Simulation summary

- monoclinic CaSnTe2 (C2/m): PET-OMat-S (machine-learned potential) volume per atom 33.0 Å3/atom
- ScPdF6 (P-1): r²SCAN+SOC volume per atom 13.6 Å3/atom
- hexagonal Sc2AsTe (P6_3/mmc), biaxially strained by -2% in the (0001) plane: PET-OMat-S (machine-learned potential) volume per atom 22.5 Å3/atom
- 1T-platinum disulfide: r²SCAN+D3(BJ) volume per atom 18.5 Å3/atom [measured: volume 18.26 Å³/atom (diffraction)]